DFT results

rhombohedral barium bismuth oxide | HSE06 hybrid DFT | lattice constant a: 6.175 Å | lattice constant c: 14.93 Å | density: 7.969 g/cm³ | mean distance to the nearest neighbour: 2.249 Å [experiment: a = 6.179, c = 15.039 Å (diffraction); BaBiO3 (orthorhombic): density 7.88 g/cm³]
intermetallic AuAg2Sn (I-4m2, tetragonal) | r2SCAN meta-GGA | lattice constant a: 4.371 Å | lattice constant c: 7.930 Å | density: 11.65 g/cm³ | mean distance to the nearest neighbour: 2.951 Å
ordered TlBr0.6I0.4 (C2/m, monoclinic) | r2SCAN meta-GGA | lattice constant a: 17.25 Å | lattice constant b: 4.717 Å | lattice constant c: 12.22 Å | density: 6.283 g/cm³ | mean distance to the nearest neighbour: 3.288 Å | β of the conventional cell: 126.3 °
InSe (indium(II) selenide) (C2/m, monoclinic), -3% uniaxial strain parallel to [001] | HSE06+D3 | lattice constant a: 11.59 Å | lattice constant b: 4.093 Å | lattice constant c: 4.953 Å | density: 5.822 g/cm³ | mean distance to the nearest neighbour: 2.668 Å | shortest distance from Se to its first shell of neighbours: 2.668 Å [experiment: unstrained InSe (phase not stated): density 5.55 g/cm³]
Si3GeSn2 (P3m1, trigonal) | r2SCAN meta-GGA | lattice constant a: 4.148 Å | lattice constant c: 10.17 Å | density: 4.323 g/cm³ | mean distance to the nearest neighbour: 2.481 Å
CdAt2 (P-3m1) | HSE06+D3 | lattice constant a: 4.372 Å | lattice constant c: 7.174 Å | density: 7.446 g/cm³ | mean distance to the nearest neighbour: 3.086 Å | mean distance from Cd to its 6 nearest neighbours: 3.086 Å
potassium lithium selenide KLiSe (P-6m2, hexagonal) | DFT (PBEsol) | lattice constant a: 4.321 Å | lattice constant c: 4.712 Å | density: 2.724 g/cm³ | mean distance to the nearest neighbour: 2.807 Å
ordered W0.75Mo0.25STe (P3m1, trigonal), -2% (0001) biaxial strain | r2SCAN+D3(BJ) | lattice constant a: 3.272 Å | lattice constant c: 26.85 Å | density: 8.579 g/cm³ | mean distance to the nearest neighbour: 2.531 Å | shortest distance from S to its first shell of neighbours: 2.407 Å | longest distance from S to its first shell of neighbours: 2.429 Å
Tl2ICl (Amm2) | rVV10 | lattice constant a: 5.041 Å | lattice constant b: 4.539 Å | lattice constant c: 12.52 Å | density: 6.623 g/cm³ | mean distance to the nearest neighbour: 3.163 Å | shortest distance from Tl to its first shell of neighbours: 3.016 Å
intermetallic Fe2Co (I4/mmm, tetragonal), under 8 GPa | r2SCAN meta-GGA | lattice constant a: 2.798 Å | lattice constant c: 8.499 Å | density: 8.518 g/cm³ | mean distance to the nearest neighbour: 2.419 Å | shortest distance from Co to its first shell of neighbours: 2.419 Å | longest distance from Co to its first shell of neighbours: 2.419 Å
CaSc2O4 (calcium scandium oxide) (Fd-3m, cubic) | r2SCAN meta-GGA | lattice constant a: 9.068 Å | density: 3.457 g/cm³ | mean distance to the nearest neighbour: 2.142 Å [experiment: CaSc2O4 (Pnma): density 3.89 g/cm³]
Sr2TeH2 (I4/mmm, tetragonal) | r2SCAN meta-GGA | lattice constant a: 4.171 Å | lattice constant c: 13.02 Å | density: 4.470 g/cm³ | mean distance to the nearest neighbour: 2.691 Å
Sc6Sn2SiTe3 (C2/m, monoclinic) | r2SCAN meta-GGA | lattice constant a: 7.126 Å | lattice constant b: 12.33 Å | lattice constant c: 7.214 Å | density: 5.094 g/cm³ | mean distance to the nearest neighbour: 2.828 Å | β of the conventional cell: 109.2 °
Sc4BS3 (Cmmm) | r2SCAN meta-GGA | lattice constant a: 7.362 Å | lattice constant b: 10.31 Å | lattice constant c: 3.619 Å | density: 3.466 g/cm³ | mean distance to the nearest neighbour: 2.494 Å
intermetallic TaAu (Cmme, orthorhombic), under 10 GPa | r2SCAN meta-GGA | lattice constant a: 3.773 Å | lattice constant b: 4.169 Å | lattice constant c: 8.533 Å | density: 18.70 g/cm³ | mean distance to the nearest neighbour: 2.802 Å | shortest distance from Ta to its first shell of neighbours: 2.802 Å
strontium zinc fluoride SrZnF5 (C2/c, monoclinic) | DFT (PBEsol) | lattice constant a: 9.288 Å | lattice constant b: 6.557 Å | lattice constant c: 8.013 Å | density: 3.738 g/cm³ | mean distance to the nearest neighbour: 1.977 Å | β of the conventional cell: 115.5 °
IrPdCuGa (F-43m) | r2SCAN meta-GGA | lattice constant a: 5.994 Å | density: 13.32 g/cm³ | mean distance to the nearest neighbour: 2.595 Å | shortest distance from Ga to its first shell of neighbours: 2.595 Å | longest distance from Ga to its first shell of neighbours: 2.595 Å
intermetallic ScNi4Ga (Cmmm, orthorhombic) | r2SCAN meta-GGA | lattice constant a: 4.798 Å | lattice constant b: 8.174 Å | lattice constant c: 3.979 Å | density: 7.439 g/cm³ | mean distance to the nearest neighbour: 2.436 Å
Hf2WPd (P4/mmm), +3% uniaxial strain along [110] | r2SCAN meta-GGA | lattice constant a: 3.351 Å | lattice constant c: 6.540 Å | density: 14.64 g/cm³ | mean distance to the nearest neighbour: 2.827 Å | shortest distance from Hf to its first shell of neighbours: 2.813 Å | longest distance from Hf to its first shell of neighbours: 3.367 Å
TiSiC2 (R3m, rhombohedral), under 6 GPa | DFT (PBEsol) | lattice constant a: 3.138 Å | lattice constant c: 15.84 Å | density: 3.688 g/cm³ | mean distance to the nearest neighbour: 1.909 Å | shortest distance from Si to its first shell of neighbours: 1.882 Å | longest distance from Si to its first shell of neighbours: 1.899 Å
In4AuSb5 (I-4) | r2SCAN meta-GGA (remark: doubtful: the k-mesh, or the interpolation on it, may be too coarse) | lattice constant a: 10.42 Å | lattice constant c: 6.235 Å
2H-aluminium nitride, -0.75% (11-20) biaxial strain | r2SCAN meta-GGA | lattice constant a: 3.093 Å | lattice constant c: 4.941 Å | density: 3.305 g/cm³ | mean distance to the nearest neighbour: 1.880 Å | shortest distance from Al to its first shell of neighbours: 1.880 Å | longest distance from Al to its first shell of neighbours: 1.892 Å [experiment: unstrained AlN (hexagonal, P63mc): density 3.26 g/cm³ (theoretical); unstrained AlN (wurtzite, P63mc): a = 3.112, c = 4.981 Å]
sodium thallium selenide NaTlSe3 (Cm, monoclinic) | DFT (PBEsol) | lattice constant a: 9.313 Å | lattice constant b: 7.477 Å | lattice constant c: 3.968 Å | density: 5.939 g/cm³ | mean distance to the nearest neighbour: 2.718 Å | mean distance from Se to its nearest neighbour: 2.483 Å
aluminum tin sulfide AlSnS2 (I4/mcm, tetragonal) | r2SCAN meta-GGA | lattice constant a: 7.918 Å | lattice constant c: 6.077 Å | density: 3.658 g/cm³ | mean distance to the nearest neighbour: 2.461 Å | mean distance from S to its 2 nearest neighbours: 2.279 Å